DFT results

## FeAl (Pm-3m)
EAM (force field) results
volume: 13.5 A^3/atom
expt.: volume 12.32 Å³/atom (diffraction)